Within AM05, rutile SnO2 (No. 136) (-1% axial strain in the [001] direction) is found to have a volume of 12.6 Å³/atom. Measurements on unstrained SnO2 (P42/mnm) find a volume of 11.92 Å³/atom (diffraction).
β-cristobalite SiO2 (I-42d) (-2% uniaxial strain along [001]) was studied in non-SCC DFTB (tight binding), where its volume equals 14.1 Å³/atom. Measurements on unstrained SiO2 (P3221) find a volume of 12.58 Å³/atom (298 K, diffraction).